[DFT-r2SCAN] Ru3H (P6322, No. 182): atomic volume = 10.7 Å^3/atom
[DFT-r2SCAN] Cu2Ti2O5 (C2/m): atomic volume = 14.6 Å^3/atom
[r2SCAN+rVV10] FePb2Sb (P21/m): atomic volume = 26.3 Å^3/atom
[DFT-r2SCAN] Ta2VN5 (P21/c): atomic volume = 12.2 Å^3/atom
[DFT-r2SCAN] Ba3Zn2O5 (Pbcn, No. 60): atomic volume = 17.4 Å^3/atom
[DFT-r2SCAN] Li6O2(O2) (P2/m, No. 10): atomic volume = 8.1 Å^3/atom
[r2SCAN+U] LiCu2O2 (Pnma, No. 62): atomic volume = 10.0 Å^3/atom
[r2SCAN+rVV10] PrBi2O4Cl (P4/mmm, No. 123): atomic volume = 17.4 Å^3/atom [measured: volume 17.28 Å³/atom (diffraction)]
[r2SCAN+rVV10] AuInS2 (I-42m, No. 121): atomic volume = 25.2 Å^3/atom
[DFT-r2SCAN] FeNi3Al2 (P-3m1, No. 164): atomic volume = 11.6 Å^3/atom
[r2SCAN+U] Be4MnO5 (R3m, No. 160): atomic volume = 7.8 Å^3/atom
[r2SCAN+rVV10] Pb2TiO6 (P2/c): atomic volume = 12.3 Å^3/atom
[r2SCAN+rVV10] Mn3CoP3 (Cmcm, No. 63): atomic volume = 13.1 Å^3/atom
[r2SCAN+rVV10] MgZr2SnO6 (R3, No. 146): atomic volume = 12.7 Å^3/atom
[DFT-r2SCAN] BaCo4N2 (P-1, No. 2): atomic volume = 14.3 Å^3/atom
[r2SCAN+rVV10] NaMoGeP3 (P3m1, No. 156): atomic volume = 18.7 Å^3/atom
[r2SCANh] SnGe (P21/m, No. 11): atomic volume = 28.4 Å^3/atom
[DFT-r2SCAN] LaGaWO6 (P21/m, No. 11): atomic volume = 12.8 Å^3/atom
[r2SCAN+U] In2CrO3 (P21/c, No. 14): atomic volume = 15.1 Å^3/atom
[r2SCAN+U] K2LaTi2OsO9 (P-3m1, No. 164): atomic volume = 12.0 Å^3/atom
[DFT-r2SCAN] MnCo3B4 (Pm, No. 6): atomic volume = 7.8 Å^3/atom
[DFT-r2SCAN] BaSrIn4 (P-6m2, No. 187): atomic volume = 31.5 Å^3/atom
[DFT-r2SCAN] HfFeZn2 (P3m1, No. 156): atomic volume = 15.2 Å^3/atom
[r2SCAN+rVV10] PtIn2Se5 (R-3m, No. 166): atomic volume = 23.4 Å^3/atom
[DFT-r2SCAN] SrZn2O(TeO3)2 (R32, No. 155): atomic volume = 17.7 Å^3/atom
[DFT-r2SCAN] Ba2CuInS4 (P21, No. 4): atomic volume = 27.2 Å^3/atom
[DFT-r2SCAN] In4WO5 (P21/c, No. 14): atomic volume = 16.6 Å^3/atom
[r2SCAN+rVV10] Ga5As4P (I-4m2): atomic volume = 22.0 Å^3/atom
[r2SCAN+rVV10] HoGaBr6 (P-1, No. 2): atomic volume = 32.4 Å^3/atom
[DFT-r2SCAN] BaSr3Pt5 (Pbcm, No. 57): atomic volume = 25.7 Å^3/atom
[DFT-r2SCAN] LiBa6Ru2Nb8O30 (Amm2, No. 38): atomic volume = 13.5 Å^3/atom
[r2SCAN+rVV10] Ba2Sr2BeO5 (Pmc21, No. 26): atomic volume = 16.9 Å^3/atom